BP (boron phosphide) [P-6m2] by rVV10 → Voigt–Reuss–Hill shear modulus 43.96 GPa, Hill Young's modulus EH 108.6 GPa, relative energy E_rel (reference: P63/mmc structure) 3.34 meV atom⁻¹, Poisson's ratio (Hill) 0.235 [experiment: BP (F-43m): shear modulus = 157 GPa (polycrystal, derived from nanoindentation modulus and X-ray bulk modulus), Young's modulus = 362 GPa (polycrystal, nanoindentation), Poisson's ratio = 0.19]
Ge2SeTe [P3m1] by DFT (PBEsol) → volume 23.9 Å³/atom
Zn4SiGe3N8 [P1] by MACE-MPA-0 (machine-learned potential) → volume 12.1 Å³/atom
Na2GeO3 (sodium germanate) [Cmc2_1], at p = 5 GPa by mBJ → electron effective mass m* 0.65 m_e
Ge4Si3Sn [P-43m] by DFT (PBE) → formation enthalpy 0.07 eV per atom
BiInSeTe2, 2D slab by DFT (r2SCAN) → electron affinity χ 4.95 eV
AlGaO3 [R3c], biaxially strained by +1.5% in the (0001) plane, cell otherwise fixed by PET-OMat-S+D3(BJ) (machine-learned potential) → E_strain 7.069 meV atom⁻¹, mean in-plane stress σ∥ (positive = tensile) 7.971 GPa
Al2PSb [R3m], (0001)-plane biaxial strain: +0.8% by PET-MAD-S 1.6 (machine-learned potential) → min. optical phonon freq. at Γ (imag. as negative) 74.98 1/cm